Simulation summary

At the DFT-PBE level, the (001) surface of C49 TiSi2 (space group Cmcm) (7.2 Å film) shows an electron work function of 4.4 eV. In experiments on TiSi2 (Fddd), the work function is 3.95 eV.
At the RPBE level, the (0001) surface of alpha-quartz SiO2 (space group P3121) (5.5 Å film) (remark: doubtful: it includes the strain energy of another functional's geometry) shows a surface formation energy of 2.1 J/m2. Experimentally, SiO2 (quartz, P3121) has a mean surface energy of 0.78 J/m² (powder).
At the HSE06@PBE level, a (100)-oriented β-Ga2O3 surface (space group C2/m) (6.0 Å thick) shows a conduction band minimum below the vacuum level of 4.5 eV. When it is measured, the electron affinity is 4 eV (single crystal, (100) face, photoemission spectroscopy).
According to DFT-HSE06, Ge5Si (space group P63mc) has a calculated largest energy gap near the Fermi level of 0.482 eV and a calculated HOMO-LUMO gap of 0.482 eV.
According to DFT-PBEsol, a (010)-oriented LaAu surface (space group Cmcm) (17.0 Å thick) has an electron work function of 2.7 eV.
At the DFT (LDA) level, NbSiC2 (space group P63mc) shows a density of states N(E) averaged over approximately E_F ± 0.4 eV of 0.388 states/eV per atom.
At the PET-OMAD-S (machine-learned potential) level, Cu2CdSnS4 (space group Fmm2) shows a volume of 21 A^3/atom.
At the revPBE level, NaLiAl2Si4O12 (space group C2) (remark: doubtful: it includes the strain energy of another functional's geometry) shows a mixing enthalpy with respect to C2/c NaAlSi2O6 and C2/c LiAlSi2O6 of 5.696 meV per atom.